{"formula": "TlAuAs", "sg": "#64", "xc": "r2SCAN+rVV10", "volume [Å³/atom]": 25}
{"formula": "K2NiF4-type Rb2MgF4", "sg": "I4/mmm", "xc": "PBEsol, at 300 K with vibrations", "volume at 300 K with vibrations by PBEsol [Å³ per atom]": 16.60}
{"formula": "BiPd", "sg": "#194", "experiment": "density 11.88 g/cm³ (sobolevskite, X-ray density)", "xc": "DFT-r2SCAN", "density [g/cm³]": 11.57, "energy above competing phases [meV/atom]": -75, "cohesive energy [eV/atom]": 3.49, "states at Fermi level [per eV per atom]": 0.42}
{"formula": "BaZn2P2", "sg": "I4/mmm", "experiment": "volume 21.37 Å³/atom (diffraction)", "xc": "DFT-r2SCAN", "volume [Å³/atom]": 21}
{"formula": "AgZnVS4", "sg": "I-4", "xc": "r2SCAN+rVV10", "theoretical band gap [eV]": 0.6}
{"formula": "TaNaN2", "sg": "#166", "case": "no spin", "xc": "DFT-r2SCAN", "formation energy [eV/atom]": -1.1}
{"formula": "AlU3O6(OH)6", "sg": "R-3", "xc": "DFT-r2SCAN", "formation energy [eV/atom]": -2.5}
{"formula": "Cd2BaGe2", "sg": "#139", "xc": "DFT-r2SCAN", "formation energy [eV/atom]": -0.4}
{"formula": "wurtzite silver iodide", "experiment": "band gap 2.8 eV", "xc": "DFT-HSE06", "theoretical band gap [eV]": 2.5}
{"formula": "orthorhombic Cu2BaSe2", "experiment": "band gap 1.63 eV (diffuse reflectance)", "xc": "DFT-HSE06", "theoretical least direct gap [eV]": 1.75}
{"formula": "SnAgLi2", "sg": "#225", "xc": "DFT-r2SCAN", "magnetic moment [μB/atom]": 0.0}
{"formula": "ReNbO4Cl4", "sg": "#8", "xc": "DFT-r2SCAN", "volume [Å³/atom]": 22}
{"formula": "UNiBa2O6", "sg": "#225", "xc": "r2SCAN+U", "shear modulus [GPa]": 59, "Young's modulus [GPa]": 153}
{"formula": "ZrLaF7", "sg": "#11", "xc": "r2SCAN+rVV10", "formation energy [eV/atom]": -4.3}
{"formula": "Ag2Mg4Tm3", "sg": "#189", "xc": "DFT-PBE", "remark": "4f moments left out", "magnetic moment [μB/atom]": 0.0}
{"formula": "Co3Fe2Mn", "sg": "#164", "case": "double counting: fixed, kelvin: 1200", "xc": "PBEsol+DMFT at 1200 K with a fixed double counting", "magnetic ions' share of the states at the poorer edge of the gap by DMFT, taken as 0 if there is no gap or a wide band sets it [%]": 0.0}
{"formula": "FeMg4H6", "sg": "#65", "xc": "DFT-r2SCAN", "formation energy [eV/atom]": -0.2}
{"formula": "MoGd2O6", "sg": "#2", "xc": "DFT-PBE", "formation energy [eV/atom]": -2.9}
{"formula": "NiMo4H5", "sg": "#87", "xc": "DFT-r2SCAN", "magnetic moment [μB/atom]": 0.0}
{"formula": "Fe4TaHf", "sg": "#216", "xc": "DFT-r2SCAN", "volume [Å³/atom]": 14}
{"formula": "BiAu5K4", "sg": "#8", "case": "no spin", "xc": "DFT-r2SCAN", "density [g/cm³]": 7.72, "cohesive energy [eV/atom]": 2.65, "states at Fermi level [per eV per atom]": 0.20}
{"formula": "Mo2PbO7", "sg": "#36", "xc": "DFT-r2SCAN", "density [g/cm³]": 6.48, "energy above competing phases [meV/atom]": 138, "cohesive energy [eV/atom]": 5.27}
{"formula": "FeCoCs3O5", "sg": "#6", "case": "transition: Curie", "xc": "r2SCAN linear response, mean field", "mean-field Curie temperature by linear response [K]": 1509}
{"formula": "Be5Ir", "sg": "#216", "xc": "DFT-r2SCAN", "formation energy [eV/atom]": -0.4}
{"formula": "Mn2GeAs", "sg": "#187", "xc": "DFT-r2SCAN", "magnetic moment [μB/atom]": 1.7}
{"formula": "KCN (potassium cyanide)", "sg": "#160", "experiment": "KCN (Fm-3m): density 1520 kg/m³ (289 K)", "xc": "DFT-r2SCAN", "density [g/cm³]": 1.56, "energy above competing phases [meV/atom]": 127, "cohesive energy [eV/atom]": 4.79}
{"formula": "Au2SrF8", "sg": "#97", "xc": "DFT-r2SCAN", "density [g/cm³]": 5.78, "energy above competing phases [meV/atom]": 7, "cohesive energy [eV/atom]": 3.50}
{"formula": "Ac4Te5Se", "sg": "#11", "xc": "r2SCAN+rVV10", "magnetic moment [μB/atom]": 0.0}
{"formula": "CaGeO3 (calcium metagermanate)", "sg": "#15", "experiment": "CaGeO3 (triclinic, P-1): formation enthalpy -1285.3 kJ/mol (298 K)", "xc": "DFT-r2SCAN", "formation energy [eV/atom]": -2.5}
{"formula": "Zr4NiS8", "sg": "#12", "case": "double counting: fixed, kelvin: 600", "xc": "PBEsol+DMFT at 600 K with a fixed double counting", "magnetic ions' share of the states at the poorer edge of the gap by DMFT, taken as 0 if there is no gap or a wide band sets it [%]": 0.0}
{"formula": "CuMgSb", "sg": "#62", "xc": "DFT-r2SCAN", "density [g/cm³]": 5.94, "energy above competing phases [meV/atom]": 91, "cohesive energy [eV/atom]": 2.96, "states at Fermi level [per eV per atom]": 0.09}
{"formula": "Ge2TeSe", "sg": "R3m", "xc": "r2SCAN+rVV10", "volume [Å³/atom]": 25}